First-principles data

* Sc2Ti2N3 (C2/m): r2SCAN scandium 3d occupation number per atom 1.7, band center ε_3d − EF of occupied Sc states -2.91 eV, titanium 3d occupation number per atom 2.6, band center ε_3d − EF of occupied Ti states -2.74 eV, nitrogen 2p occupation number per atom 4.2, band center ε_2p − EF of occupied N states -4.66 eV
* ordered Mg0.5Zn0.5In (P4/mmm, no. 123): r2SCAN imaginary part of the dielectric constant due to interband transitions at 0.5 eV 60, imaginary part of the dielectric constant due to interband transitions at 0.75 eV 51, imaginary part of the dielectric constant due to interband transitions at 1 eV 43, imaginary part of the dielectric constant due to interband transitions at 1.25 eV 57, imaginary part of the dielectric constant due to interband transitions at 1.5 eV 41, imaginary part of the dielectric constant due to interband transitions at 2 eV 15
* LaYAs (I4/mmm): r²SCAN+rVV10 main component Vzz of the EFG tensor at As -1.05 ×10²¹ V/m², electric field gradient asymmetry η at the arsenic nucleus 0.00, absolute value of the nuclear quadrupole coupling constant of arsenic 7.89 MHz, highest As NQR frequency 3.95 MHz
* Ta2C (P-31m): r2SCAN average volume per atom 13.8 Å3/atom [experiment: Ta2C (P-3m1): volume = 13.77 Å³/atom (293 K, diffraction)]
* Sc5Mg2Rh2Cu (P4/mbm): r2SCAN ⟨q_Bader⟩(Sc) 1.34 e, ⟨q_Bader⟩(Mg) 0.61 e, ⟨q_Bader⟩(Rh) -2.92 e, ⟨q_Bader⟩(Cu) -2.06 e
* CoTi6N4 (Cmcm, no. 63): HSE06 calculated Eg 0.00 eV
* CoPd2Pt (P4mm, no. 99): r2SCAN average volume per atom 14.1 Å3/atom
* Zr2Ta3Ir (P6_3/mmc, no. 194): r2SCAN reflection dip wavelength λ_dip 390 nm, dip reflectance 45 %
* Na2Li2SeS (P4mm): r2SCAN mean Bader atomic volume of sodium 9.9 Å³, mean Bader atomic volume of lithium 3.5 Å³, mean Bader atomic volume of selenium 44.2 Å³, mean Bader atomic volume of sulfur 40.9 Å³
* Ba2ScAg3Bi4 (P-4m2): r²SCAN+rVV10 μ0M 0.019 T, spin polarisation P(EF) 36 %
* CsK2Ag3Sb2 (R-3m, no. 166): r²SCAN with spin–orbit coupling energy separation of the spin-split valence bands 0.00 meV, valence-band linear Rashba/Dresselhaus spin-splitting coefficient 0.00 eV Å, conduction band spin-splitting energy 0.00 meV, conduction-band spin-splitting coefficient α 0.00 eV Å
* Cs2NaFeH6 (P-3m1, no. 164): r2SCAN max. atomic-sphere spin moment ms 0.89 μB
* ScCoAl4 (Cmcm): r2SCAN unscreened Drude plasma frequency ħω_p 4.26 eV, unscreened plasma energy (minimum over polarisation directions) 2.69 eV, energy of the lowest plasmon mode 16.18 eV, absorptance averaged over the solar spectrum in the opaque limit 40 %, light transmittance τv of a 10 nm layer 18 %, width of the hyperbolic frequency range 0.00 eV
* Sr2Au3Zn6 (P-62m, no. 189): r2SCAN mean Bader atomic volume of strontium 18.6 Å³, mean Bader atomic volume of gold 28.4 Å³, mean Bader atomic volume of zinc 17.3 Å³
* Sr4AuSn (C2/c, no. 15): r2SCAN partial DOS of Sr 4d states at EF per eV and Sr atom 0.64, partial DOS of Au 5d states at EF per eV and Au atom 0.029, partial DOS of Sn 5s states at EF per eV and Sn atom 0.028, partial DOS of Sn 5p states at EF per eV and Sn atom 0.45
* SnV4O12 (C2, no. 5): r2SCAN bulk elastic modulus 45 GPa